formula; symmetry; system; theory; remark; result; measured
W2Si; P-3m1, No. 164; -; RPA@r2SCAN; -; formation energy 0.3 eV/atom; -
Zn3CdSe2STe; Cm, No. 8; -; r2SCAN; doubtful; hole mass (harmonic mean over directions) 0.333 m_e; -
SrCaCdS3; C2/c; -; WC; -; calculated smallest direct gap 2.132 eV; -
Sr3BeN2O; P4/mmm; -; HSE06; without LO-TO splitting; highest zone-center phonon 1235 cm-1; -
BaTiS3 (barium titanium sulfide); R-3c, No. 167; at the lattice parameters of BaHfS3; vdW-DF-C09; doubtful: the gap is so narrow that the bands may be crossed or inverted; calculated band gap 0.1 eV; unstrained BaTiS3 (hexagonal room-temperature phase, P63cm): band gap = 0.3 eV (300 K, scanning tunnelling spectroscopy)
VPb2O4; I4/mmm, No. 139; at the lattice parameters of Ba2VO4; HSE06; without LO-TO splitting; highest zone-center phonon 604 cm-1; -
Ba2Sr2Ti2Te3Se5; P1; -; PBEsol; doubtful: the cell and its end members may not have kept one structure; energy of mixing from BaSrTiSe4 and BaSrTiTe4 in the P21/m structure 15.95 meV/atom; -
RuHf2Mg3; P4/mmm, No. 123; -; optB88-vdW; doubtful: it includes the strain energy of another functional's geometry; formation energy -0.2 eV/atom; -
In2Pt2AgCd; P-4m2, No. 115; -; PET-OMAD-S (machine-learned potential); without LO-TO splitting; highest zone-center phonon 166 cm-1; -
Al4BNPAs3; Cm, No. 8; -; r2SCAN; -; "density 3.579 g/cm³; mean distance to the nearest neighbour 2.122 Å; lattice constant a 12.30 Å; lattice constant b 3.767 Å; lattice constant c 9.067 Å; β of the conventional cell 120.9 °"; -
TiCu4ZnAl2; P4/mmm; -; PBEsol; -; "density of states within about 0.2 eV of the Fermi level 0.397 states/eV per atom; shear modulus (Hill average) 57.33 GPa; Young's modulus (Hill average) 151.1 GPa; elastic constant C11 232.5 GPa; elastic constant C12 58.71 GPa; elastic constant C13 124.7 GPa"; -
InLi2CaS4; I-42m, No. 121; -; HSE06; -; lowest optical phonon at the zone centre (negative if imaginary) 106.4 cm⁻¹; -
BaAl2O4 (barium aluminate); C2, No. 5; -3.6% strain along the [001] axis, no transverse cell relaxation; SCAN+rVV10; doubtful; "energy relative to the unstrained cell 16.49 meV/atom; uniaxial stress, positive in tension -6.173 GPa"; -
Fr2NaGaCl5F; I4mm; -; PBEsol; -; "hole mass (harmonic mean over directions) 1.326 m_e; shear modulus (Hill average) 11.83 GPa; Young's modulus (Hill average) 30.28 GPa; highest zone-centre vibration of the computed cell 441.8 cm⁻¹; Poisson's ratio (Hill average) 0.280; longitudinal speed of sound in a polycrystal 2.879 km/s"; -
Mg2ScTi3C2Sn2; Fmmm, No. 69; -; r2SCAN; -; "density of states within about 0.4 eV of the Fermi level 0.625 states/eV per atom; highest zone-centre vibration of the computed cell 616.6 cm⁻¹; energy of mixing from MgSc2CSn and MgTi2CSn in the P4/mmm structure 16.95 meV/atom"; -
Al2PbSi2O8; P-3, No. 147; -; LDA; -; electron effective mass 0.61 m_e; -